DFT results

PET-OMAD-S (machine-learned potential) run on AgRhSe₂ (R3̄m) finished: mean atomic volume = 18.6 Å³ per atom
HSE06 run on Ba₂GeTe₅ (Cm) finished: mean atomic volume = 38.6 Å³ per atom
optB88-vdW run on TaPd₂Cu (I4/mmm) finished: mean atomic volume = 14.9 Å³ per atom
PET-OMAD-S (machine-learned potential) run on Y₂C₃N₆ (C2/m) finished: mean atomic volume = 12.5 Å³ per atom
PET-OMat-S (machine-learned potential) run on Ge₃Si₃C₂ (Cm) finished: mean atomic volume = 15.8 Å³ per atom
PBEsol run on Zn₃HgS₄ (P4̄3m) finished: mean atomic volume = 20.7 Å³ per atom
LDA run on CaTlSCl (R3m) finished: mean atomic volume = 26.0 Å³ per atom
r2SCAN run on Ga₄AlPAs₄ (R3m) finished: mean atomic volume = 22.3 Å³ per atom
PET-OMAD-S (machine-learned potential) run on γ-TiCu (P4/nmm) finished: mean atomic volume = 13.8 Å³ per atom [observed: volume 14.22 Å³/atom (diffraction)]
HSE06 run on MgSnHg₂S₄ (Cm) finished: mean atomic volume = 24.3 Å³ per atom
PBEsol run on BaAg₂ (P6/mmm) finished: mean atomic volume = 28.3 Å³ per atom [observed: BaAg2 (Imma): volume 27.99 Å³/atom (293 K, diffraction)]
PBEsol run on Ba₂Zn₂SiIn (P6̄m2) finished: mean atomic volume = 28.5 Å³ per atom
r2SCAN run on MgCdZn₂Se₄ (P4̄2m) finished: mean atomic volume = 25.1 Å³ per atom
PBEsol run on B₂PSb (R3m), at 8 GPa finished: mean atomic volume = 13.9 Å³ per atom
r2SCAN run on Al₃P₂Sb (P3m1), -0.8% uniaxial strain along [11-20] finished: mean atomic volume = 23.1 Å³ per atom
revTPSS run on Al6P3AsSb2 (P3m1), -0.5% uniaxial strain along [0001] finished: mean atomic volume = 23.7 Å³ per atom